Simulation summary

Calculations on VWMo$_{2}$S$_{8}$ (space group No. 156) with PET-OMat-S (machine-learned potential) (remark: doubtful: it includes the strain energy of another functional's geometry) yield a ΔH$_{f}$ of -0.8 eV/atom.

With r²SCAN, we obtain for Zr2AlN (space group P63/mmc) (+2% biaxial strain in the (0001) plane) a calculated VBM–CBM gap of 0.0 eV.

With PBE, we obtain for Cd4SnSiO8 (space group F-43m) a calculated minimum direct energy gap of 0.429 eV.

Calculations on Li$_{8}$ZrO$_{6}$ (space group No. 148) with PBEsol (remark: without LO-TO splitting) yield a maximum zone-center phonon frequency (no LO-TO splitting) of 668 cm-1.

Calculations on 3R-MoTe2 (space group R3m) with optB88-vdW yield a min. optical phonon freq. at Γ (imag. as negative) of 112.6 cm-1.

Calculations on NiFeSb (space group No. 216) with PBEsol (remark: not the ground state) yield a min. optical phonon freq. at Γ (imag. as negative) of 168.6 cm-1.

Calculations on GdGa (space group No. 63) (under biaxial strain of -0.5% in the (001) plane) with PBEsol yield a N(E) within ~0.2 eV of E$_{F}$ of 0.839 states/eV per atom, an average electron speed at the Fermi level of 2.916 10⁵ m/s, a spin polarization around the Fermi energy of -2.71 %, a maximum spin magnetic moment on a single atom of 6.927 μB, a ΔE vs. the undeformed cell of 0.522 meV atom⁻¹ and a direction-averaged in-plane stress σ$_{ip}$ (positive for tension) of -0.608 GPa. Experiment gives unstrained GdGa (Cmcm) an ordered moment of 6.7 μB (for Gd, 3.6 K, neutron powder diffraction).

With LDA (VWN), we obtain for TiNbRuCo (space group P4mm) a N(E) within ~0.2 eV of E$_{F}$ of 1.086 states/eV per atom, an average electron speed at the Fermi level of 2.511 10⁵ m/s, a spin polarization around the Fermi energy of -2.05 % and a maximum spin magnetic moment on a single atom of 0.878 μB.

Calculations on HfZrSi$_{2}$O$_{8}$ (space group No. 21) with PBE yield a ΔH$_{f}$ of -2.8 eV/atom.

With r²SCAN, we obtain for SnGe2Te3 (space group Immm) (remark: doubtful: the gap is so narrow that the bands may be crossed or inverted) a calculated VBM–CBM gap of 0.1 eV.

Calculations on ZrSSe (space group No. 10) with r²SCAN+D3(BJ) yield a ΔH$_{f}$ of -1.7 eV/atom.

Calculations on nickel(II) sulfide (NiS) (space group No. 129) with r²SCAN+rVV10 (remark: doubtful: it includes the strain energy of another functional's geometry) yield a ΔH$_{f}$ of -0.4 eV/atom. In experiments on NiS (α), the formation enthalpy is -82 kJ/mol.

With PET-OMat-S (machine-learned potential), we obtain for L10 NiFe (relaxed from Cmmm) an atomic volume of 11 Å³ per atom. As measured, NiFe (P4/mmm) has a volume of 11.49 Å³/atom (diffraction).

Calculations on PtGeSi (space group No. 119) with PBEsol yield a calculated density of 9.802 g/cm^3, a mean distance to the closest neighbouring atom of 2.562 Å, a unit-cell edge length a of 3.850 Å, a length of lattice vector c of 6.762 Å and a mean distance d$_{avg}$ of the 4 nearest atoms from the Ge site of 2.562 Å.

Calculations on CdZnTe$_{2}$ (space group No. 156) (under biaxial strain of -0.8% in the (0001) plane) with HSE06 yield a calculated minimum direct energy gap of 1.472 eV.

Calculations on Ta$_{2}$CN (space group No. 129) (under biaxial strain of +1% in the (100) plane) with PBE yield a N(E) within ~0.2 eV of E$_{F}$ of 0.365 states/eV per atom, a ΔE vs. the undeformed cell of 3.658 meV atom⁻¹ and a direction-averaged in-plane stress σ$_{ip}$ (positive for tension) of 5.491 GPa.

Calculations on Fe$_{2}$Re (space group No. 194) with r²SCAN yield a magnetic moment of 1.4 μB per atom.

With HSE06@PBE, we obtain for tin dioxide (SnO$_{2}$) (space group No. 180) a calculated minimum direct energy gap of 3.529 eV. In experiments on SnO2 (rutile, P42/mnm), the band gap is 3.8 eV (powder, UV-vis-NIR diffuse reflectance).

Calculations on GaY$_{2}$N$_{3}$ (space group No. 156) with RPBE yield an atomic volume of 17 Å³ per atom.

Calculations on Pb$_{2}$Si$_{3}$CGe$_{4}$ (space group No. 160) with LDA yield a N(E) within ~0.2 eV of E$_{F}$ of 0.232 states/eV per atom.

With PBEsol, we obtain for RhNi (space group No. 166) a calculated density of 10.97 g/cm^3, a mean distance to the closest neighbouring atom of 2.564 Å, a unit-cell edge length a of 2.609 Å, a length of lattice vector c of 12.45 Å and a mean distance d$_{avg}$ of the 12 nearest atoms from the Rh site of 2.586 Å.

Calculations on MnPS3 (space group C2/m) with HSEsol (remark: not the ground state) yield a magnetic moment of 1.0 μB per atom.

With LDA, we obtain for In$_{4}$C$_{2}$Ge (space group No. 160) (pressure: 8 GPa) (remark: doubtful: the average over energy may be far from the value at the Fermi level itself, and can even change the other way) a N(E) within ~0.2 eV of E$_{F}$ of 0.323 states/eV per atom.

Calculations on Ga$_{2}$S$_{2}$Se (space group No. 164) with LDA yield a N(E) within ~0.2 eV of E$_{F}$ of 0.454 states/eV per atom.